At the r²SCAN+rVV10 level, ZnPr (P63/mmc) shows a volume of 25.3 Å³ per atom. Experimentally, ZnPr (Pm-3m) has a volume of 24.72 Å³/atom (diffraction).
At the r²SCAN+rVV10 level, ZrTaN (P4/nmm) shows a volume of 14.4 Å³ per atom.
According to r2SCAN, Sn2CuCoHf2 (I-42d) has a volume of 19.0 Å³ per atom.
According to r²SCAN+rVV10, MoSI (F-43m) has a volume of 23.3 Å³ per atom.